DFT results

* beta-MoB [Cmcm]: r²SCAN mean density of states in a window of roughly ±0.2 eV centred on E_F 0.427 states/eV per atom, mean magnitude of the group velocity on the Fermi surface 5.949 10⁵ m/s, Drude plasma energy ħω_p averaged over directions 6.891 eV, ⟨ρλ⟩ (orientational average) 7.239 10⁻¹⁶ Ω m²
* antifluorite Rb2Se, +1.2% isotropic strain within the (001) plane: GGA-PBE energy difference ΔE with respect to the unstrained lattice 0.826 meV/atom, average of the two in-plane principal stresses (tension taken as positive) 0.328 GPa
* monoclinic ordered Zn0.25Cd0.75Se [Cm]: GGA-PBEsol (remark: doubtful) static dielectric constant 11.3
* hcp Hf [P63/mmc], +4.5% shear strain between [0001] and [11-20]: PBE+SOC mean density of states in a window of roughly ±0.2 eV centred on E_F 0.824 states/eV per atom, mean magnitude of the group velocity on the Fermi surface 3.662 10⁵ m/s
* tetragonal perovskite TiPbO3: WC theoretical E_g 1.68 eV
* Nb4Al2CN [P-3m1]: WC mean density of states in a window of roughly ±0.2 eV centred on E_F 0.400 states/eV per atom
* AlB2N2P [I-4m2]: GGA-PBEsol bulk modulus 217 GPa
* tetragonal magnesium zinc oxide (MgZn2O3) [I-4m2], +2% isotropic strain within the (100) plane: rigid-ion Morse (force field) energy difference ΔE with respect to the unstrained lattice 6.358 meV/atom, average of the two in-plane principal stresses (tension taken as positive) 4.357 GPa
* cubic CuY intermetallic [Pm-3m]: GGA-PBEsol C44 40.93 GPa, Poisson's ratio from the Hill-averaged bulk and shear moduli 0.294, polycrystalline P-wave velocity 4.557 km/s, S-wave velocity of the polycrystalline material 2.462 km/s, Debye characteristic temperature from elastic data 301.6 K [expt.: C44 32.3 GPa (300 K, experiment quoted from Morris et al. 2004), Poisson's ratio 0.3 (from measured elastic constants); CuY (Pnma): Debye temperature 260 K (calorimetric, calorimetry 2-80 K)]
* monoclinic SiO2 [Cc]: r²SCAN volume 15.1 Å³/atom [expt.: volume 14.74 Å³/atom (diffraction)]
* monoclinic copper lanthanum aluminum oxide (Cu3La2AlO6) [C2/m]: r²SCAN (remark: doubtful: the cell and its end members may not have kept one structure) enthalpy of mixing ΔH_mix from the R-3m end members CuAlO2 and CuLaO2 116.7 meV/atom
* rock salt MgS, -3% uniaxial strain parallel to [110]: PW91 theoretical lowest direct bandgap 3.780 eV
* CsCl-type RuTi, +1% isotropic strain within the (001) plane: GGA-PBEsol intrinsic resistivity at 300 K 5.5 μΩ cm
* α-Sn [Fd-3m]: PBEsol+SOC (remark: doubtful) mean density of states in a window of roughly ±0.2 eV centred on E_F 0.080 states/eV per atom
* α-GeTe [R3m], +2% biaxial strain in the (0001) plane, other dimensions held: PBE0@PBE theoretical lowest direct bandgap 1.628 eV
* cubic scandium lead selenide (Sc3PbSe4) [Pm-3m]: PET-OMAD-S (machine-learned potential) Hill shear modulus 30.54 GPa, Young's modulus (Voigt–Reuss–Hill average) 80.72 GPa, maximum phonon frequency at Γ (simulation cell) 192.3 1/cm, enthalpy of mixing ΔH_mix from the Fm-3m end members ScSe and PbSe 171.1 meV/atom, Poisson's ratio from the Hill-averaged bulk and shear moduli 0.321, polycrystalline P-wave velocity 4.326 km/s